First-principles data

Q: What does DFT (LDA) give for a 2D sheet of ordered W0.5Mo0.5Te2 (in-plane strain: +0.8%, biaxial) (remark: without LO-TO splitting)?
A: The top zone-centre optical mode is 290 cm-1.

Task: estimate the r2SCAN+D3(BJ)-ATM result for tetragonal InGaAl2N4 (space group I-4, no. 82) (remark: without LO-TO splitting).
Answer: top zone-centre optical mode 726 cm-1

Q: What does DFT (PBEsol) give for cubic Cu4NH (space group P-43m, no. 215) (+2.4% (001) biaxial strain) (remark: without LO-TO splitting)?
A: The top zone-centre optical mode is 1381 cm-1.

Task: estimate the DFT (PBEsol) result for cubic Ca3AsSb (space group Pm-3m, no. 221) (-2.4% uniaxial deformation along [110]) (remark: without LO-TO splitting).
Answer: top zone-centre optical mode 327 cm-1

Q: What does PET-OMat-S (machine-learned potential) give for tetragonal Ta2WCrN2 (space group P4mm, no. 99) (remark: without LO-TO splitting)?
A: The top zone-centre optical mode is 586 cm-1.

Task: estimate the MACE-MPA-0 (machine-learned potential) result for trigonal Pd2CoNi (space group P3m1, no. 156) (remark: without LO-TO splitting).
Answer: top zone-centre optical mode 264 cm-1

Task: estimate the DFT (PBE) result for trigonal CdZn3S2Se2 (space group P3m1, no. 156) (pressure: 2 GPa) (remark: without LO-TO splitting).
Answer: top zone-centre optical mode 316 cm-1

Q: What does PBE+D3(BJ) give for 1T-SnSe2 (space group P-3m1, no. 164) (-3% (0001) biaxial strain) (remark: without LO-TO splitting)?
A: The top zone-centre optical mode is 257 cm-1.

Q: What does MACE-MPA-0 (machine-learned potential) give for LaYGa2O6 (space group P4/mmm) (remark: without LO-TO splitting)?
A: The top zone-centre optical mode is 717 cm-1.

Task: estimate the WC result for hexagonal BaInBi (space group P6_3/mmc, no. 194) (remark: without LO-TO splitting).
Answer: top zone-centre optical mode 118 cm-1

Task: estimate the PBE+D3(BJ) result for trigonal WMoS3Se (space group P3m1, no. 156) (+2% (0001) biaxial strain) (remark: without LO-TO splitting).
Answer: top zone-centre optical mode 435 cm-1

Task: estimate the MACE-MPA-0 (machine-learned potential) result for hexagonal VN (space group P-6m2, no. 187) (at the lattice parameters of WN) (remark: without LO-TO splitting).
Answer: top zone-centre optical mode 292 cm-1

Q: What does DFT (PBE) give for cubic Li2S (space group Fm-3m, no. 225) (at the lattice parameters of Li2Se) (remark: without LO-TO splitting)?
A: The top zone-centre optical mode is 310 cm-1.
Experimentally, unstrained Li2S (Fm-3m) has a highest zone-centre phonon of 373 cm⁻¹ (powder, Raman spectroscopy).

Task: estimate the DFT (PBE) result for Ga4P2AsSb (space group Cm) (remark: without LO-TO splitting).
Answer: top zone-centre optical mode 348 cm-1

Q: What does PET-OMat-S+D3(BJ) (machine-learned potential) give for a sheet of Hf2S3Se (+3% uniaxial strain in its plane, at right angles to a shortest lattice vector, other dimensions held) (remark: without LO-TO splitting)?
A: The top zone-centre optical mode is 311 cm-1.

Q: What does MACE-MPA-0 (machine-learned potential) give for hexagonal Au2HgSn (space group P-6m2, no. 187) (remark: without LO-TO splitting)?
A: The top zone-centre optical mode is 142 cm-1.